Simulation summary

## epsilon-titanium hydride
RPBE results
calculated band gap: 0.00 eV
experimental value: TiH2 (Fm-3m): band gap = 0 eV (metallic, no gap)

## WSiO4 (P-421m)
LDA results
volume: 9.1 A^3/atom

## MgSn5O6 (P4mm), +2.4% biaxial strain in the (001) plane, other dimensions held
revPBE+D3 results
calculated smallest valence-to-conduction band gap at the same k-point: 1.554 eV

## SnMgLa2O6 (Fm-3m), at 10 GPa
PET-OMat-S (machine-learned potential) results
volume: 12.3 A^3/atom

## ScAsO4 (I-4)
PBE results
remark: without LO-TO splitting
maximum zone-center phonon frequency (no LO-TO splitting): 926 cm-1

## SnGeO4 (Cmmm), +1.6% uniaxial strain along [100]
PBE results
remark: without LO-TO splitting
maximum zone-center phonon frequency (no LO-TO splitting): 733 cm-1

## ScLiCs2Cl6 (R-3m)
MACE-MPA-0 (machine-learned potential) results
volume: 29.1 A^3/atom
experimental value: volume = 27.66 Å³/atom (diffraction)

## Fe2CoPt3Ni2 (Pmm2)
PBE results
magnetic moment per atom: 1.30 μB per atom

## Ti3CaBa2O9 (Cmmm), +2.4% shear strain between [001] and [100]
r2SCAN results
remark: doubtful
directional harmonic mean hole mass ⟨1/mh*⟩⁻¹: 1.233 m₀

## In2TeS (R-3m)
PBE results
volume: 26.9 A^3/atom

## InGa3P2Sb2 (R3m)
LAK results
remark: doubtful: the gap is so narrow that the bands may be crossed or inverted
calculated band gap: 0.11 eV

## InGaAlAs3 (P3m1), -0.75% uniaxial strain along [11-20]
PBEsol0 results
calculated smallest valence-to-conduction band gap at the same k-point: 1.219 eV